According to HSE, tetragonal Hf₃Au₅(110) in P4/mmm, tetragonal (d_slab = 4.9 Å) (remark: doubtful: it includes the strain energy of another functional's geometry) has a surface energy of 1.31 J m-2.
According to r2SCAN+rVV10, the point defect As_S in monoclinic BaCoSO in P2₁/m, monoclinic (1/8 substitution) (remark: doubtful) has a theoretical largest gap near EF of 0.383 eV. Experimentally, undoped BaCoSO (Cmcm) has a band gap of 1.3 eV (single crystal, 295 K, optical conductivity from reflectance).
According to r²SCAN, a neutral Ni vacancy (5-fold site) in HfNi2Si2 in P4/nmm (40-atom cell) has an average displacement of first-nearest-neighbor atoms away from the defect site of -0.091 Å and a largest displacement magnitude among host-lattice atoms of 0.095 Å.
According to r2SCAN+rVV10, tetragonal RuNi₃Al₄(110) in P4/mmm, tetragonal (d_slab = 10.4 Å) has a density of states within about 0.2 eV of the Fermi energy of 0.403 states/eV per atom.
At the GGA-PBEsol level, the (001) surface of La2GaTe in Cmcm (17.4 Å film) shows an E_vac − EF of 2.87 eV.
According to GGA-PBEsol, Pb substituting for Si in NpNi2Si2 in I4/mmm (1 in 16) (remark: doubtful) has a density of states within about 0.4 eV of the Fermi energy of 1.692 states/eV per atom, a spin polarization near EF of -0.44 % and a total magnetic moment per cell of 0.511 μB.
At the HSE03 level, monoclinic In₃Se₄(110) in C2/m, monoclinic (d_slab = 3.8 Å) (remark: doubtful: it includes the strain energy of another functional's geometry) shows a surface energy of 0.18 J m-2.
According to r²SCAN, the neutral point defect v_O (5-fold site) in cubic Mg₆GaO₈ in Fm3̄m, cubic (30-atom supercell) has an average displacement of first-nearest-neighbor atoms away from the defect site of 0.178 Å and a largest displacement magnitude among host-lattice atoms of 0.197 Å.
At the r²SCAN level, Se substituting for P (site 3 of 6) in In3Ga4P6As in Imm2 (1 in 12) shows a cell parameter a of 4.031 Å, a lattice parameter b of 4.062 Å, a lattice constant c of 39.81 Å, an average distance from the dopant site to its 4 nearest neighbors of 2.554 Å and a relative change in volume per atom of 1.844 %.
According to LDA, the neutral point defect v_Sb in orthorhombic Ga₄PAsSb₂ in Pmm2, orthorhombic (vs. pure elements, 32 atoms/cell) (remark: doubtful: it includes the strain energy of another functional's geometry) has a formation energy E_f of 2.41 eV.
According to mTASK, the neutral point defect v_Ir in cubic LiTaIrAl in F4̄3m, cubic (32-atom supercell) has a theoretical HOMO-LUMO energy gap ΔEHL of 0.000 eV.
According to vdW-DF2, monoclinic Nb₃Al₈ in C2/m, monoclinic has a density of states within about 0.4 eV of the Fermi energy of 0.411 states/eV per atom.
According to r²SCAN, a neutral Zn vacancy in Zr4ZnN3 in P63/mmc (48-atom cell, from the pure elements) has a formation energy E_f of 2.23 eV.
According to r²SCAN, monoclinic La₂NiAgZn in P2₁/m, monoclinic has a formation energy per atom of -0.32 eV atom⁻¹.
According to SevenNet-0 (machine-learned potential), Na9Ag3Sb4O16 in P2 has a shear modulus (VRH average) of 23.61 GPa, a Hill Young's modulus EH of 61.00 GPa, a max. Γ phonon freq. (computed cell) of 614.7 cm^-1, a Poisson's ratio (Voigt–Reuss–Hill average) of 0.292, an isotropic aggregate VP of 4.045 km s⁻¹ and a polycrystalline shear wave velocity of 2.192 km s⁻¹.
At the r²SCAN level, the point defect K_Ba in orthorhombic BaMgLa₂O₅ in Immm, orthorhombic (1/5 substitution) shows a ΔE_sub of 4.04 eV.
According to EAM (force field), orthorhombic Pd₅Au(010) in Cmmm, orthorhombic (d_slab = 11.7 Å) has a surface energy of 1.55 J m-2.
According to HSE, the point defect K_Hg (site 2 of 2) in triclinic Hg₂Mo₂O₇ in P1̄, triclinic (1/8 substitution) has a mean distance between the dopant and the closest atom of 2.707 Å and a relative change in volume per atom of 1.006 %.
At the GGA-PBEsol level, monoclinic Tl₂ZrBr₆ in C2/m, monoclinic shows a theoretical Eg (direct) of 2.498 eV.
According to PET-OMat-S (machine-learned potential), Fe4Si5Ge3 in C2 has an average volume per atom of 15.7 Å³ per atom.
At the HSE level, rhombohedral Au₂GeSb(112̄0) in R3̄m, rhombohedral (d_slab = 5.9 Å) shows a theoretical band gap Eg of 0.00 eV.
According to AM05, orthorhombic HfNb₂Sb(001) in Cmcm, orthorhombic (d_slab = 7.1 Å) has a density of states within about 0.2 eV of the Fermi energy of 0.950 states/eV per atom.
At the rev-vdW-DF2 level, a (001) slab of MoIrAl (thickness ≈ 11 Å, indexed as {10-10} in the underlying hexagonal cell, Ru substituted for the outermost Al) shows a density of states within about 0.2 eV of the Fermi energy of 1.163 states/eV per atom, a spin polarization near EF of 1.14 % and a largest local magnetic moment (spin contribution) of 0.393 μB.
At the PBEsol+D3(BJ) level, the (11-20) surface of LiBeAs in P63mc (9.6 Å film) shows a valence band maximum below the vacuum level of 3.90 eV.